DFT results

r2SCAN+rVV10 predicts that Er2TeS [R3m] has a ΔHf of -1.9 eV atom⁻¹.
TASK gives Ac3AlS6 [Cmc2_1] a calculated direct–fundamental bandgap difference (TASK) of 0.00 eV.
r2SCAN+rVV10 predicts that a La3Te4(100) slab [I-43d] has a γ_surf of 0.7 J/m^2.
r2SCAN predicts that the (1-10) surface of Ag16Al15BTe8Se24 [P1] has a γ_surf of 0.4 J/m^2.
HSE06 predicts that K2MoF5 [Pnma] has a calculated lowest direct bandgap of 4.52 eV and a calculated band gap including spin-orbit coupling of 4.46 eV.
r2SCAN gives TaNb4B6 [Cmmm] a bulk modulus K of 284 GPa.
band alignment in G0W0 (on r2SCAN's bands) predicts that a Zr3GeO8(001) slab [I-42m] has a G₀W₀ ionisation potential (IP) of 9.06 eV and a one-shot GW electron affinity at the most stable facet of 2.90 eV.
r2SCANh predicts that Nb3SiN [Cmcm] has a mean atomic volume of 14 Å³/atom.
r2SCAN+U gives Al7W8TcO32 [Cm] a modulus of rigidity of 134 GPa and a Young's modulus of elasticity of 338 GPa.
r2SCAN gives a TcFe12(13-41) slab [R-3] a WF of 4.8 eV.
DD-RSH-CAM with spin-orbit coupling gives ordered Ga0.2Al0.8Sb [Imm2] an offset of the lowest direct gap above the band gap calculated with DD-RSH-CAM of 0.29 eV.
r2SCAN predicts that ZrIr2Zn [Fm-3m] has a ΔHf of -0.7 eV atom⁻¹.
r2SCAN predicts that SrRh4As2 [P4_2/mnm] has a bulk modulus K of 162 GPa.
HSE06 gives cryolite-type Na3InF6 a calculated lowest direct bandgap of 7.63 eV.
HSEsol predicts that Y7ScIn8Te16 [R-3m] has a ρ_calc of 5.85 g cm⁻³ and a decomposition energy ΔEd (compound minus competing phases) of 27 meV atom⁻¹.
r2SCAN predicts that a PbSn3(102) slab [P-4m2] has a γ_surf of 0.6 J/m^2.
r2SCAN+rVV10 predicts that AgZn2InTe4 [I-42m] has a Wulff shape elongation of 1, a flatness of the equilibrium crystal habit of 1.009, a percentage area of the main crystallographic form in the equilibrium habit of 58 %, a weighted surface energy of the Wulff shape of 0.42 J/m^2, a nanoparticle formation energy (size 5 nm) of -0.315 eV atom⁻¹ and an equilibrium morphology sphericity of 0.92.
r2SCAN predicts that a ZrGa(010) slab [Cmcm] has a WF of 3.2 eV.
r2SCAN+rVV10 gives Ba7Bi4O [C2/m] a Wulff shape elongation of 1.01, a flatness of the equilibrium crystal habit of 1.03, a percentage area of the main crystallographic form in the equilibrium habit of 23 %, a weighted surface energy of the Wulff shape of 0.49 J/m^2, a nanoparticle formation energy (size 5 nm) of -1.215 eV atom⁻¹ and an equilibrium morphology sphericity of 0.92.
r2SCAN gives interstitial Al in Cs2K2TeO5 [P42/mnm] a single-Al insertion potential of 0.81 V, a partial atomic volume of a single added Al atom of 43.1 Å3 and a change in total magnetic moment of the cell on adding one Al atom of 1 Bohr magnetons.
r2SCAN+rVV10 predicts that the (001) surface of SiAsS [P-1] has an IP of 5.5 eV.
r2SCAN gives a Mg15ZrSi16O48(111) slab [Cmm2] (remark: may be polar) a γ_surf of 0.9 J/m^2.
r2SCAN predicts that YNiAl5 [P4/mmm] has a bulk modulus K of 97 GPa.
r2SCAN+DMFT at 600 K with a fixed double counting gives Ni2PtGa [P4/mmm] (double counting: fixed, kelvin: 600) a relative DMFT spectral weight of the magnetic ions at the poorer gap edge (taken as 0 for no gap or a gap set by a wide band) of 0.00 %.
r2SCAN+rVV10 gives the (100) surface of Sc5W2C7 [Cmmm] a γ_surf of 2.3 J/m^2.
r2SCAN+rVV10 predicts that U8TiSb8Te7 [I4mm] (remark: the magnetic order is undecided) has a largest site-resolved magnetic moment of 2.80 Bohr magnetons, a net magnetization of 0.46 T and a magnitude of the spin polarisation of the Fermi-level density of states of 69 %.
r2SCAN predicts that La2W19O57 [P-1] has a modulus of rigidity of 119 GPa and a Young's modulus of elasticity of 306 GPa.
r2SCAN+rVV10 predicts that the (130) surface of Zr3Si [P42/n] has a γ_surf of 2.1 J/m^2.
the study of doping limits (r2SCAN+rVV10, against HSE06's band edges) predicts that α-GeS has a depth of the n-type pinning level below the bottom of the conduction band of 0.64 eV, a lowest Fermi level attainable by p-type doping, referenced to the VBM of -0.28 eV and a lower of the n-type and p-type doping limits of -0.28 eV.
r2SCAN predicts that a Sc2Cu17(10-14) slab [R-3m] has a γ_surf of 1.6 J/m^2.
r2SCAN gives FeGa4 [Im-3m] a calculated E_gap of 0.0 eV.
r2SCANh gives cubic Hf3N4 [I-43d] a calculated lowest direct bandgap of 1.96 eV, a calculated band gap including spin-orbit coupling of 1.85 eV, a ρ_calc of 13.06 g cm⁻³ and a decomposition energy ΔEd (compound minus competing phases) of 87 meV atom⁻¹. Experimentally, it has a band gap of 1.8 eV (at an unstated temperature, by x-ray absorption and emission), a band gap of 2.05 eV (soft X-ray absorption and emission spectroscopy) and a density of 13.06 g/cm³ (cubic (c-Hf3N4)).